{"formula": "ordered Mg₀.₅Hg₀.₅O", "sg": "C2/c", "xc": "PBEsol", "formation energy from the elements [eV/atom]": -1.5}
{"formula": "BaBr₆Ca₂", "sg": "P-31m", "xc": "PBEsol", "formation energy from the elements [eV/atom]": -2.2}
{"formula": "As₂CsKNaRb₃", "sg": "P3m1", "xc": "r2SCAN", "formation energy from the elements [eV/atom]": -0.4}
{"formula": "Ca2LaIr", "sg": "Pnma", "xc": "PBEsol", "formation energy from the elements [eV/atom]": -0.3}
{"formula": "Au₃In₃S₃Se₂Te", "sg": "Cm", "xc": "PBEsol+D3(BJ)", "remark": "doubtful: it includes the strain energy of another functional's geometry", "formation energy from the elements [eV/atom]": -0.2}
{"formula": "Sn4SeSTe2", "sg": "Pm", "xc": "PET-MAD-S 1.6 (machine-learned potential)", "formation energy from the elements [eV/atom]": -0.4}
{"formula": "BaLaSi₂", "sg": "Cmcm", "xc": "MACE-MPA-0 (machine-learned potential)", "formation energy from the elements [eV/atom]": -0.6}
{"formula": "yttrium tantalate (YTaO₄)", "sg": "I4₁md", "xc": "PBEsol", "formation energy from the elements [eV/atom]": -3.3, "experiment": "YTaO4 (M' monoclinic, P2/c): formation enthalpy = -2067 kJ/mol (powder, 298 K, oxide melt solution calorimetry with literature oxide enthalpies)"}
{"formula": "GeRuZr", "sg": "Pnma", "xc": "MS-PBEl", "remark": "doubtful: it includes the strain energy of another functional's geometry", "formation energy from the elements [eV/atom]": -0.8}
{"formula": "Bi3SbS2Se4", "sg": "Pm", "xc": "rVV10", "formation energy from the elements [eV/atom]": -0.4}
{"formula": "CuFSeSr", "sg": "P4/nmm", "xc": "PBEsol", "formation energy from the elements [eV/atom]": -2.1}
{"formula": "InGa2BP4", "sg": "Pm", "xc": "AM05", "remark": "doubtful: it includes the strain energy of another functional's geometry", "formation energy from the elements [eV/atom]": -0.2}
{"formula": "CLuS₃Sc₃", "sg": "Amm2", "xc": "PET-OMAD-S (machine-learned potential)", "formation energy from the elements [eV/atom]": -1.7}
{"formula": "AlInN₅Sc₂Y", "sg": "C2/m", "xc": "LDA", "remark": "doubtful: it includes the strain energy of another functional's geometry", "formation energy from the elements [eV/atom]": -1.8}
{"formula": "SbSeTe", "sg": "C2/m", "xc": "PET-OMAD-S (machine-learned potential)", "formation energy from the elements [eV/atom]": -0.1}
{"formula": "AsO₁₆P₂SbSc₄", "sg": "Immm", "xc": "SevenNet-0 (machine-learned potential)", "formation energy from the elements [eV/atom]": -2.3}